Within GGA-PBEsol, L21 TiFe2Al is found to have a density of states within about 0.2 eV of the Fermi energy of 0.879 states/eV per atom, a mean carrier speed at the Fermi energy of 2.166 10⁵ m/s, a spin polarization near the Fermi level of -76.35 % and a maximum atom-resolved spin moment of 0.594 μ_B. SnHg3SeTe3 (R3m) was studied in PET-OMAD-S (machine-learned potential), where its heat of formation equals -0.14 eV atom⁻¹. alpha′-Ga2S3 (Cc) (-1.2% biaxial strain in the (001) plane) was studied in r²SCAN, where its V/N equals 21.5 Å³/atom. Experimentally, unstrained Ga2S3 (Cc) has a volume of 21.34 Å³/atom (294 K, diffraction). orthorhombic SrAl2TeSe3 (Aem2) was studied in r²SCAN, where its polycrystalline longitudinal elastic wave velocity vl equals 3.644 km s⁻¹, its S-wave velocity of the polycrystalline material equals 2.102 km s⁻¹ and its elastic Debye temperature θD equals 226.6 K. Within r2SCAN+D3(BJ), tetragonal HfZr2GeO8 (I-42m) is found to have a mean high-frequency relative permittivity of 4.690, a mean long-wavelength refractive index of 2.166 and a birefringence (ne − no) of -0.090. AlInWO6 (P312) was studied in HSE, where its V/N equals 10.4 Å³/atom. rhombohedral LuIn3GaN5 (R3m) was studied in AM05, where its hole effective mass (harmonic mean over directions) equals 0.490 m_e. cubic TiAgCu4 (F-43m) was studied in PET-OMat-S (machine-learned potential), where its heat of formation equals -0.04 eV atom⁻¹. Within PET-MAD-S 1.6 (machine-learned potential), orthorhombic BaAu2P4 (Fddd) (+1% biaxial strain in the (010) plane) (remark: without LO-TO splitting) is found to have a highest phonon wavenumber at q = 0 (without LO–TO splitting) of 443 1/cm. Within GGA-PBEsol, rhombohedral SrSnSe2 (R-3m) is found to have a length of lattice vector a of 4.306 Å, a c-axis length of 21.26 Å, a crystallographic density Dx of 5.315 g cm⁻³ and an average nearest-neighbor distance of 3.041 Å. Within r²SCAN, tetragonal RhNiSi2 (P4mm) is found to have a heat of formation of -0.57 eV atom⁻¹. Within mBEEF, rhombohedral IrPt3Rh4 (R-3m) is found to have a density of states within about 0.2 eV of the Fermi energy of 1.337 states/eV per atom. trigonal LaScNi2Sn2 (P-3m1) (+0.75% shear strain between [11-20] and [0001]) was studied in r²SCAN, where its average nearest-neighbor distance equals 2.750 Å, its shortest Sn–neighbor distance in the first coordination shell equals 2.584 Å and its distance from tin to the furthest atom in its first coordination sphere equals 3.346 Å. Within r2SCAN+rVV10, YZnNiGe2 (I-4m2) (remark: doubtful: it includes the strain energy of another functional's geometry) is found to have a heat of formation of -0.63 eV atom⁻¹. cubic Ag (Fm-3m) (+0.8% uniaxial strain along [111]) was studied in WC, where its V/N equals 16.9 Å³/atom. In the lab, unstrained Ag (Fm-3m) shows a volume of 16.87 Å³/atom (diffraction). Within PET-OMat-S+D3(BJ) (machine-learned potential), Ga2Al2Te5Se (Cm) (remark: without LO-TO splitting) is found to have a highest phonon wavenumber at q = 0 (without LO–TO splitting) of 298 1/cm. tetragonal YRu2Ge2 (I4/mmm) (on the lattice of CaRu2Ge2) was studied in HISS, where its minimum optical phonon frequency ω_min at the Γ point (imaginary modes negative) equals 112.2 1/cm. Within rVV10, trigonal V2SSe2Te (P3m1) is found to have a compression modulus of 30 GPa. monoclinic K2TeO3 (Cc) was studied in r²SCAN, where its εs equals 6.3. tetragonal Ca2Sc2O5 (P4/mmm) was studied in MACE-MPA-0+D3(BJ) (machine-learned potential), where its V/N equals 13.6 Å³/atom. Within HSE, tetragonal Ga2AlN3 (I-4m2) (-0.8% uniaxial strain along [110]) is found to have a calculated lowest direct bandgap of 3.746 eV. As measured, Ga2AlN3 (alloy, P63mc) has a band gap of 4.09 eV (film, photoluminescence peak). Within WC, orthorhombic Pd5Ag3 (Cmmm) is found to have a density of states within about 0.2 eV of the Fermi energy of 0.846 states/eV per atom. AlB2-type CrB2 was studied in GGA-PBEsol, where its density of states within about 0.2 eV of the Fermi energy equals 0.853 states/eV per atom, its mean carrier speed at the Fermi energy equals 2.690 10⁵ m/s, its spin polarization near the Fermi level equals 57.39 % and its maximum atom-resolved spin moment equals 0.596 μ_B. In experiments on it, the ordered moment is 0.5 μB (hexagonal C32 (AlB2-type), single crystal, for Cr, neutron scattering). rhombohedral YMn2Zn (R3m) was studied in AM05, where its calculated energy gap equals 0.00 eV. cubic SrPbFeTaO6 (F-43m) was studied in OFR2 (remark: not the ground state), where its V/N equals 12.6 Å³/atom. monoclinic ZrTeS4 (P2/m) (+3.6% shear strain between [100] and [010]) was studied in SOGGA11-X, where its calculated energy gap equals 2.99 eV. tetragonal Zn4SSe3 (P-4m2) was studied in GGA-PBEsol (remark: without LO-TO splitting), where its highest phonon wavenumber at q = 0 (without LO–TO splitting) equals 298 1/cm. Within GGA-PBEsol, orthorhombic TiTaPdAl3 (Amm2) is found to have a V/N of 15.4 Å³/atom. Within vdW-DF3-opt2, tetragonal GaAsS4 (I-4) (at 3 GPa) is found to have a calculated energy gap of 0.93 eV. rhombohedral SnGe (R-3m) was studied in HSE, where its calculated energy gap equals 0.00 eV. fcc Ir was studied in GFN1-xTB (tight binding), where its V/N equals 15.3 Å³/atom. As measured, it has a volume of 14.15 Å³/atom (diffraction). Within GGA-PBEsol, trigonal Ca3SSe2 (P-3m1) is found to have a minimum optical phonon frequency ω_min at the Γ point (imaginary modes negative) of 98.81 1/cm, a mean high-frequency relative permittivity of 5.654, a mean long-wavelength refractive index of 2.378 and a birefringence (ne − no) of -0.005.